C6H10N4O4 (#2) by r2SCAN+rVV10 → volume per atom 9 Å³/atom; vs lab value: volume = 9.37 Å³/atom (293 K, diffraction)
K2O6PaPt (#225) by r2SCAN → volume per atom 14 Å³/atom
Sr2AtO6H (P1) by r2SCAN shifted to the HSE06 gap → direct-transition absorption onset at α = 1 × 10⁴ cm⁻¹ 3.08 eV, calculated absorption edge offset above E_g 0.18 eV, direct-transition absorption onset at α = 10 × 10⁴ cm⁻¹ 3.56 eV, linear absorption coefficient (direct transitions, 589 nm) 0.00 per μm, theoretical maximum power conversion efficiency of a 0.5 μm thick solar cell from direct absorption 3.6 %
Se2V (#42) by r2SCAN+rVV10 → in-plane conduction-band effective mass 0.87 m0, electron DOS mass m_de 5.6 m0, effective density of states in the conduction band at 300 K 3.4e+20 cm⁻³, gap to the next-higher conduction band in the same spin channel 0.28 eV, effective hole mass 1.6 m0, hole eff. mass (in-plane) 1.9 m0
AsCa2GaGe (#11) by r2SCAN+rVV10 → formation energy from the elements -0.8 eV atom⁻¹
CaCuLaZn (#216) by r2SCAN → electron occupation of the 3d subshell per zinc atom 10, occupied Zn 3d band center relative to the Fermi level -7.24 eV
CoIr3Na4S8 (#166) by r2SCAN shifted to the HSE06 gap → static refractive index n(0) 2.87, electronic dielectric constant 8.23, optical constant n at 589 nm 3.25, static electronic birefringence 0.539, 589 nm birefringence 0.886, direct-transition absorption onset at α = 1 × 10⁴ cm⁻¹ 1.73 eV
Ba3Ga2Sn7 (#10) by r2SCAN → ω_p 3.94 eV, root-mean-square Fermi velocity 6.64 ×10⁵ m/s, ρ_0 × λ 24.0 ×10⁻¹⁶ Ω m², smallest principal plasma frequency 1.86 eV, highest plasma frequency ω_p in any direction 4.69 eV, ρ_0λ along the best axis 17.4 ×10⁻¹⁶ Ω m²
FeRu2Si (#225) by r2SCAN → electronic density of states at the Fermi level N(E_F) 0.51 per eV per atom
K2LiInAs2 (Cmce) by r2SCAN+rVV10 → shear modulus μ 18.2 GPa, elastic modulus (E) 45.3 GPa, Poisson's ratio ν 0.24, calculated density 3.68 g cm⁻³, bulk modulus of elasticity 29.1 GPa, universal anisotropy index A^U 0.47
BaHg2 (#191) by r2SCAN → bare Drude plasma energy 4.15 eV, smallest principal Drude plasma energy ħω_p 4.01 eV, energy of the lowest plasmon mode 6.44 eV, −Re(ε)/Im(ε) at a wavelength of 633 nm 0.61, solar absorptivity of the opaque material 40 %, visible light transmittance of a 10 nm film 43 %
ordered InBr0.2Cl0.8 (#87) by r2SCAN+rVV10 → electron effective mass in the ab plane 0.35 m0, electron effective mass along c 1.2 m0
CsTlGeO4 (P21/m) by r2SCAN shifted to the HSE06 gap → direct-transition absorption onset at α = 1 × 10⁴ cm⁻¹ 2.87 eV, calculated absorption edge offset above E_g 0.09 eV, direct-transition absorption onset at α = 10 × 10⁴ cm⁻¹ 3.95 eV, linear absorption coefficient (direct transitions, 589 nm) 0.00 per μm, theoretical maximum power conversion efficiency of a 0.5 μm thick solar cell from direct absorption 5.8 %
CaRh2Sc (#123) by r2SCAN → spectral reflectance R(λ) at 450 nm 33 %, spectral reflectance R(λ) at 550 nm 55 %, spectral reflectance R(λ) at 633 nm 58 %, spectral reflectance R(λ) at 650 nm 60 %
C21H21ClSn (#146) by r2SCAN+rVV10 → electron DOS mass m_de 6.6 m0, effective density of states in the conduction band at 300 K 4.3e+20 cm⁻³, energy separation to the next conduction band 0.24 eV, effective hole mass 5.2 m0, DOS effective mass m*_DOS (holes) 7.8 m0, VB effective density of states at 300 K 5.4e+20 cm⁻³
NiPd2O2(SeO4) (C2/c) by r2SCAN+U → shear modulus μ 69.4 GPa, elastic modulus (E) 179 GPa, Poisson's ratio ν 0.29, calculated density 6.53 g cm⁻³, bulk modulus of elasticity 142 GPa, universal anisotropy index A^U 0.98